Simulation summary

compound  symmetry  system  functional  remark  result  lab value
ferroelectric orthorhombic hafnium oxide  -  Y_Hf, x_Y = 25%  DFT (r2SCAN)  -  total spin magnetic moment of the cell 1 μ_B; maximum spin magnetic moment on a single atom 0.276 μ_B  -
Ti2NAs  R3m  (11-20) surface plane, slab thickness = 7.8 Å  hybrid DFT (HSE06)  -  vacuum work function 4.25 eV  -
SrB2S4  R-3  P_S (2-fold site), 1/24 substitution  DFT (r2SCAN)  -  total spin magnetic moment of the cell 1.018 μ_B; maximum spin magnetic moment on a single atom 0.287 μ_B  -
zinc-blende cadmium selenide  -  -  PBEsol+D3  -  volume per atom 27.6 Å³/atom  CdSe (P63mc): volume 28.05 Å³/atom (diffraction)
ZrMoCr2C2  P4mm  -  DFT (r2SCAN)  -  computed band gap 0.00 eV  -
ordered Ca4As2.5P0.5  I-4  Ge_As (site 1 of 2), 1/10 substitution  TM  -  mean density of states in a window of roughly ±0.4 eV centred on EF 0.480 states/eV per atom  -
ZnInF6  R-3  (11-20) surface, 10.5 Å film  DFT (LDA)  -  vacuum work function 10.24 eV  -
CoPt5  Cmmm  -  BEEF-vdW  -  computed band gap 0.00 eV  -
TiRu6Al5  I4/mmm  -  SOGGA11  -  mean density of states in a window of roughly ±0.4 eV centred on EF 0.711 states/eV per atom  -
Mg2Zn8Se2Te5S3  Pm  -  DFT-PBEsol  -  ΔEf -0.64 eV atom⁻¹  -
Cu4In3AlSe8  P1  Sn_In (site 3 of 3), 1/6 substitution  DFT (r2SCAN)  -  lattice parameter along the a axis 5.756 angstrom; unit cell dimension b 7.063 angstrom; c 10.83 angstrom; ⟨dNN⟩ (dopant site, 4-fold coordination) 2.721 angstrom; change in average atomic volume 0.975 %  -
Sc6Pd5In  C2/m  neutral V_Pd (site 3 of 3), 24 atoms/cell  DFT-PBEsol  -  mean density of states in a window of roughly ±0.4 eV centred on EF 0.769 states/eV per atom  -
MnSn4Te5  I4  neutral V_Te (next to 2 Mn and 4 Sn), 30-atom supercell, elemental reference states  DFT (r2SCAN)  not the ground state; doubtful: it includes the strain energy of another functional's geometry  ΔEf 2.13 eV  -
CaTi2Ir3  P4/mmm  neutral V_Ca, 54 atoms/cell  DFT (r2SCAN)  -  mean outward NN displacement Δr around the defect -0.056 angstrom; largest atomic shift in the host crystal 0.255 angstrom  -
Zr10NiSnSb4  C2  neutral Ni-on-Zr antisite (6-fold site), 32-atom cell  HISS  -  mean density of states in a window of roughly ±0.4 eV centred on EF 0.616 states/eV per atom  -
Ru2CoCuAl4  P4mm  -  DFT-PBEsol  -  lattice parameter along the a axis 2.978 angstrom; c 11.43 angstrom; theoretical density 7.083 g cm⁻³; mean nearest-neighbour distance 2.512 angstrom; smallest interatomic separation 2.445 angstrom  -